{"compound": "Ag2CdGeSSe3", "space_group": "Cm", "method": "PET-OMAD-S+D3(BJ) (machine-learned potential)", "remark": "without LO-TO splitting", "highest zone-center phonon frequency [cm-1]": 356}
{"compound": "HfZrGe2O8", "space_group": "P-42m", "method": "mBJ", "onset of strong absorption (10 per μm) [eV]": 5.254, "reflectance at 589 nm [%]": 12.23, "refractive index at 589 nm": 2.075, "extinction coefficient at 589 nm": 0.000, "refractive index at 193 nm": 2.620, "extinction coefficient at 193 nm": 0.478}
{"compound": "WSSe", "space_group": "P3m1", "system": "P3m1 order with 13% unlike pairs", "method": "r2SCAN+D3(BJ)", "formation energy [eV/atom]": -0.78}
{"compound": "Mn2Mo3Pt2Ni3", "space_group": "P4/mmm", "method": "GGA-PBEsol", "density of states within about 0.2 eV of the Fermi level [states/eV per atom]": 0.867, "spin polarisation near the Fermi level [%]": -8.35, "shear modulus (Hill average) [GPa]": 111.1, "Young's modulus (Hill average) [GPa]": 284.4, "elastic constant C11 [GPa]": 397.8, "elastic constant C12 [GPa]": 79.84}
{"compound": "Co6AgAl2", "space_group": "Fmmm", "method": "HSE12s", "density of states within about 0.2 eV of the Fermi level [states/eV per atom]": 0.195, "spin polarisation near the Fermi level [%]": 17.37, "largest spin moment on one atom [μB]": 2.264}
{"compound": "Pb5Se2S2Te", "space_group": "Immm", "method": "GAM", "formation energy [eV/atom]": -0.39}
{"compound": "Mn3Al5", "space_group": "Cmmm", "system": "biaxially strained by +1.5% in the (001) plane", "method": "PET-OMat-S (machine-learned potential)", "energy relative to the unstrained cell [meV/atom]": 3.428, "mean in-plane stress, positive in tension [GPa]": 2.567}
{"compound": "TaNbS4", "space_group": "Cm", "method": "SevenNet-0 (machine-learned potential)", "remark": "doubtful: it includes the strain energy of another functional's geometry", "energy relative to the Pm order [meV/atom]": -0.489}
{"compound": "K2TaBr6", "space_group": "Fm-3m", "system": "+1.2% uniaxial strain along [110]", "method": "GGA-PBEsol", "density of states within about 0.2 eV of the Fermi level [states/eV per atom]": 0.863, "energy relative to the unstrained cell [meV/atom]": 0.251, "uniaxial stress, positive in tension [GPa]": 0.216}
{"compound": "ThS2", "space_group": "P4/nmm", "method": "HSE", "calculated band gap [eV]": 1.48}
{"compound": "Sr3SnTe4", "space_group": "Pmm2", "method": "PET-OMat-S (machine-learned potential)", "volume [Å³/atom]": 37.1}
{"compound": "calcium zirconium oxide", "space_group": "Amm2", "experimental value": "CaZrO3 (Pm-3m): volume 12.99 Å³/atom (diffraction)", "method": "GGA-PBEsol", "volume [Å³/atom]": 13.9}
{"compound": "SnH3Br", "space_group": "Cmc21", "method": "HSEsol", "calculated smallest direct gap [eV]": 5.070, "hole mass (harmonic mean over directions) [m_e]": 1.270}
{"compound": "AgInSTe", "space_group": "R3m", "method": "GGA-PBEsol", "lowest optical phonon at the zone centre (negative if imaginary) [cm⁻¹]": 23.68}
{"compound": "Mn5FeC2", "space_group": "Pmn21", "system": "pressure: 4 GPa", "method": "r²SCAN", "density of states within about 0.4 eV of the Fermi level [states/eV per atom]": 1.101}
{"compound": "BaFe2Sb4O14", "space_group": "C2/c", "method": "rev-vdW-DF2", "remark": "doubtful: it includes the strain energy of another functional's geometry", "formation energy [eV/atom]": -1.42}
{"compound": "Ag2InGaS4", "space_group": "P-3m1", "method": "HSE", "volume [Å³/atom]": 22.3}
{"compound": "Ca2AgCuS2F2", "space_group": "P-4m2", "system": "keeping the Sr2AgCuS2F2 lattice", "method": "GGA-PBEsol", "median energy of the optical transitions [eV]": 4.973}
{"compound": "Zn3PbHg2S6", "space_group": "P1", "method": "MACE-MPA-0 (machine-learned potential)", "remark": "without LO-TO splitting", "highest zone-center phonon frequency [cm-1]": 290}
{"compound": "NdZnIn3", "space_group": "I4mm", "method": "HSE", "calculated band gap [eV]": 0.00}
{"compound": "VMo2NbO8", "space_group": "P2/m", "method": "r²SCAN", "density of states within about 0.4 eV of the Fermi level [states/eV per atom]": 0.569}
{"compound": "Rb2LiI3Br6", "space_group": "C2/m", "method": "r²SCAN", "volume [Å³/atom]": 39.7}
{"compound": "Pb3CdSnTe5", "space_group": "R3m", "system": "R3m configuration, 21% heteroatomic pairs", "method": "r²SCAN", "formation energy [eV/atom]": -0.44}
{"compound": "W2Ru3Ni", "space_group": "Cm", "system": "biaxially strained by +1.2% in the (100) plane", "method": "HSE", "volume [Å³/atom]": 14.0}